With r2SCAN+D3(BJ), we obtain for ZrS2 (R-3m) a computed band gap Eg of 1.1 eV. In experiments on ZrS2 (1T octahedral layered, P-3m1), the band gap is 1.68 eV. With rev-vdW-DF2, we obtain for ordered Ba0.5Sr0.5InN (Imma) a computed band gap Eg of 0.0 eV. With HSE06+D3, we obtain for Br1 I1 Nb1 S2 (P-1) a computed band gap Eg of 2.4 eV. Calculations on K2NiF4-type dicalcium silicate (I4/mmm) (+1.5% shear, axes [001] and [100]) with HSE06 yield a computed band gap Eg of 6.1 eV.